Simulation summary

## tetragonal BaAu2P2 (I4/mmm)
r2SCAN results
energy of formation: -0.52 eV per atom

## rhombohedral Ga2As2STe5 (R3m)
rVV10 results
lowest optical phonon at the zone centre (negative if imaginary): -43.28 cm⁻¹

## rhombohedral Cu3NbSe3Te (R3m)
r2SCAN results
lowest optical phonon at the zone centre (negative if imaginary): 72.49 cm⁻¹
mean lattice thermal conductivity at 300 K: 4.745 W/(m K)
lattice thermal conductivity across the c axis at 300 K: 4.610 W/(m K)
lattice thermal conductivity along the c axis at 300 K: 5.014 W/(m K)
mean lattice thermal conductivity at 300 K with a single isotope of each element: 4.822 W/(m K)

## Ca2Zn2SiGe (P-6m2)
PBEsol results
density of states within about 0.2 eV of the Fermi level: 0.234 states/eV per atom
shear modulus (Hill average): 44.01 GPa
Young's modulus (Hill average): 105.0 GPa
elastic constant C11: 155.8 GPa
elastic constant C12: 36.19 GPa
elastic constant C13: 31.74 GPa

## tetragonal AgInTe2 (I-42d)
r2SCAN results
volume: 34.1 Å³ per atom
experiment: volume = 33.02 Å³/atom (diffraction)

## V2CdCl6 (C2/m)
HISS results
remark: not the ground state
calculated band gap: 4.10 eV

## monoclinic Li4TiSnN4 (C2/m)
MACE-MPA-0 (machine-learned potential) results
elastic Debye temperature: 662.5 K

## tetragonal CaGa3Al4 (P4/mmm)
r2SCAN results
density of states within about 0.2 eV of the Fermi level: 0.247 states/eV per atom

## tetragonal Al8NP7 (P-4m2)
PBEsol results
remark: doubtful
mean electronic relative permittivity: 8.536
mean lattice thermal conductivity at 300 K: 40.72 W/(m K)
lattice thermal conductivity across the c axis at 300 K: 41.14 W/(m K)
lattice thermal conductivity along the c axis at 300 K: 39.88 W/(m K)
mean lattice thermal conductivity at 300 K with a single isotope of each element: 40.72 W/(m K)
long-wavelength refractive index (mean over directions): 2.922

## RbZnSb (P-6m2)
PBEsol results
lowest optical phonon at the zone centre (negative if imaginary): 63.75 cm⁻¹

## Mn3Co (Pm-3m), on the lattice of Mn3Ir
WC results
net moment: 3.25 μB per atom

## monoclinic Sn5Se7 (C2/m)
SevenNet-l3i5 (machine-learned potential) results
bulk modulus: 22 GPa

## rhombohedral CuTe (R3m)
HSEsol results
volume: 20.8 Å³ per atom
experiment: CuTe (Pmmn): volume = 21.37 Å³/atom (diffraction)

## monoclinic Hg3AsClI2 (Pm)
B3PW91 results
volume: 36.9 Å³ per atom

## tetragonal TiAg2Sb (P4/mmm)
PBEsol results
remark: without LO-TO splitting
top optical phonon: 239 cm⁻¹

## rhombohedral CaAg4Sb2 (R-3m)
PET-OMAD-S (machine-learned potential) results
volume: 21.3 Å³ per atom

## ScAgSSe (Cm), -3% biaxial strain in the (010) plane
MACE-MPA-0 (machine-learned potential) results
lowest optical phonon at the zone centre (negative if imaginary): 60.68 cm⁻¹

## tetragonal Ba2CoPdN (P4/mmm)
LDA results
density of states within about 0.4 eV of the Fermi level: 0.511 states/eV per atom

## hexagonal YCuP (P-6m2)
HISS results
lowest optical phonon at the zone centre (negative if imaginary): 148.8 cm⁻¹

## tetragonal Hf3CB2 (I4/mmm)
r2SCAN results
resistivity at 300 K: 9.2 μΩ cm

## tetragonal LaPtGe2Sn (I4mm)
PBEsol results
density of states within about 0.2 eV of the Fermi level: 0.284 states/eV per atom

## Ti3Zn2Cd (Cmmm)
PBEsol results
longitudinal speed of sound in a polycrystal: 4.941 km/s
transverse speed of sound in a polycrystal: 2.454 km/s
elastic Debye temperature: 326.1 K

## rhombohedral BaLa2SnO6 (R3), +1.5% axial strain in the [0001] direction
PBEsol results
remark: without LO-TO splitting
top optical phonon: 554 cm⁻¹

## Nb3AlC2 (P63/mmc)
PBEsol results
calculated band gap: 0.00 eV

## monoclinic HfTiMo2N4 (P2/m)
r2SCAN results
volume: 10.4 Å³ per atom

## trigonal BaCaZn2Ge2 (P-3m1)
PET-OMat-S (machine-learned potential) results
shear modulus (Hill average): 29.11 GPa
Young's modulus (Hill average): 70.71 GPa
elastic constant C11: 104.4 GPa
elastic constant C12: 18.67 GPa
elastic constant C13: 28.98 GPa
elastic constant C33: 41.04 GPa

## CsAgC2 (P42/mmc)
HSE06 results
calculated band gap: 3.46 eV

## orthorhombic Sc4CuRuAg4 (Cmmm)
HSE06 results
volume: 18.0 Å³ per atom

## Pt (Fm-3m), +3% uniaxial strain along [111]
AM05 results
calculated band gap: 0.00 eV
experiment: unstrained Pt (Fm-3m): band gap = 0 eV (a metal, no gap)

## orthorhombic BaSrNi2Ru2Ge4 (C222)
HSE06 results
density of states within about 0.2 eV of the Fermi level: 0.234 states/eV per atom

## trigonal TiNbCN (P-3m1)
PBEsol results
bulk modulus: 285 GPa

## ScInTeS5 (P1)
PBEsol results
static permittivity: 16.4